First-principles data

SevenNet-l3i5 (machine-learned potential) gives Al3GaGe4O14 in P1 a transverse speed of sound in a polycrystal of 3.682 km/s and an elastic Debye temperature of 531.8 K.
PBEsol predicts that the La3Ni3Ge2(010) surface in Cmcm (10.3 Å thick) has a density of states within about 0.2 eV of the Fermi level of 0.784 states/eV per atom.
SOGGA gives LuCuCoP2 in F222 a density of states within about 0.4 eV of the Fermi level of 0.356 states/eV per atom.
PBEsol predicts that neutral H_i in Sr6ZnIn in C2/m (supercell size: 32 atoms) (remark: doubtful: the average over energy may be far from the value at the Fermi level itself, and can even change the other way) has a density of states within about 0.4 eV of the Fermi level of 0.914 states/eV per atom.
PET-OMat-S (machine-learned potential) predicts that Ir4CuGa3 in I4/mmm (remark: without LO-TO splitting) has a highest zone-center phonon of 241 cm⁻¹.
r2SCAN predicts that barium hexafluorostannate (BaSnF6) in Fm-3m has a volume of 23.7 Å³ per atom.
PBEsol gives RbO2I in Cmcm a volume of 20.8 Å³ per atom.
optB88-vdW predicts that Pt_Ni in Ru3IrNiAl5 in P4mm (on 1 of 4 sublattice sites) has a density of states within about 0.4 eV of the Fermi level of 0.483 states/eV per atom.
r2SCAN predicts that the Hf2AlC MAX phase(10-10) surface (8.4 Å thick) has a mean distance to the nearest neighbour of 2.366 Å, a distance between the film's outermost nuclei of 7.005 Å and a shortest distance between two atoms of 2.183 Å.
HSE06 predicts that neutral Hf_i in Hf3ZrMn2 in P4/mmm (24 atoms per supercell, pure elements as reference) (remark: doubtful: it includes the strain energy of another functional's geometry) has a formation energy of 7.00 eV.
HSE06 predicts that a (11-20) film of HgGeS (about 9 Å thick, with Sn for the outermost Ge) has a theoretical band gap of 0.88 eV.
LDA predicts that the SrMnSb2(101) surface in P4/nmm (4.1 Å thick) (remark: not the ground state) has a work function of 4.01 eV.
vdW-DF3-opt2 gives a neutral Sb vacancy in Ca2MgSbBi in Cmc21 (30-atom cell, from the pure elements) (remark: doubtful: it includes the strain energy of another functional's geometry) a formation energy of 3.56 eV.
DSH gives neutral Ga_In (site 1 of 3) in In3GaAl4P8 in P3m1 (supercell size: 48 atoms) a theoretical widest gap near the Fermi level of 1.951 eV and a theoretical gap between filled and empty levels of 1.951 eV.
SG4 gives the TiCuSb(100) surface in I4/mmm (11.6 Å thick) (remark: doubtful: it includes the strain energy of another functional's geometry) a surface energy of 1.45 J/m².
As measured, Co (cubic close-packed (fcc), nanocrystalline, Fm-3m) has an ordered moment of 1.8 μB (film, 21.6 nm, for Co, 300 K, SQUID magnetometry). r2SCAN+SOC gives face-centered cubic cobalt a density of states within about 0.4 eV of the Fermi level of 0.749 states/eV per atom, a largest spin moment on one atom of 1.891 μB and a largest orbital moment on one atom, in size of 0.071 μB.
HSE06 predicts that neutral Nb_Pd in NbFe4Pd in F-43m (supercell size: 24 atoms) has a density of states within about 0.4 eV of the Fermi level of 0.587 states/eV per atom, a spin polarisation near the Fermi level of -20.38 %, a net spin moment of the cell of 37.85 μB and a largest spin moment on one atom of 2.948 μB.
SG4 gives S substituting for Se (3-fold site) in In3Se4 in R-3m (1 in 16) a density of states within about 0.4 eV of the Fermi level of 0.182 states/eV per atom.
HSE06 predicts that neutral Va_Ni in Ni2HfGe2 in I4/mmm (supercell size: 25 atoms) has a density of states within about 0.4 eV of the Fermi level of 0.381 states/eV per atom.
r2SCAN predicts that RuPt in P4/mmm has a formation energy of 0.08 eV per atom.
r2SCAN gives Mg_Nb in rock-salt niobium monocarbide in Fm-3m (on 1 of 16 sublattice sites) a lattice constant a of 4.480 Å, a mean distance from the doped site to its 6 nearest neighbours of 2.254 Å and a change in volume per atom of -0.106 %.
PET-OMat-S (machine-learned potential) predicts that Co4Cu3NiP4 in I-42m has a formation energy of -0.22 eV per atom.
PBEsol predicts that Ti2CrIr in Fm-3m has a formation energy of -0.56 eV per atom.
PET-OMAD-S (machine-learned potential) predicts that Sn_Ta (site 1 of 2) in Zr2Ta2MoC5 in Cm (on 1 of 6 sublattice sites) has a substitution energy of 5.32 eV.
HSE06 predicts that the CsTlF2(001) surface in C2/m (16.2 Å thick) has a theoretical smallest direct gap of 4.941 eV.
WC predicts that NaMgSb in P4/nmm has a theoretical band gap of 1.08 eV.
optB88-vdW predicts that the YRu2CP(100) surface in Cmcm (7.5 Å thick) (remark: doubtful: it includes the strain energy of another functional's geometry) has a surface energy of 2.25 J/m².
HSE06 predicts that Li_Mg (site 1 of 3) in Mg3Zr2Ga3 in Pmmm (on 1 of 12 sublattice sites) has a density of states within about 0.4 eV of the Fermi level of 0.283 states/eV per atom.
r2SCAN gives Ag_Ni in Zr2Ti3Ni2 in C2/m (on 1 of 8 sublattice sites) a lattice constant a of 10.25 Å, a lattice constant b of 4.014 Å, a lattice constant c of 6.664 Å, a mean distance from the doped site to its 10 nearest neighbours of 2.811 Å and a change in volume per atom of 1.560 %.
HSE06 gives the Zr2N2O(101) surface in I4/mmm (3.8 Å thick) an electron affinity of 1.69 eV.
EAM (force field) predicts that Pd4PtAg3 in Pm has a volume of 15.4 Å³ per atom.
HISS predicts that Cu_Ag in AgSe2O5 in P-1 (on 1 of 4 sublattice sites) (remark: doubtful) has a theoretical widest gap near the Fermi level of 2.292 eV.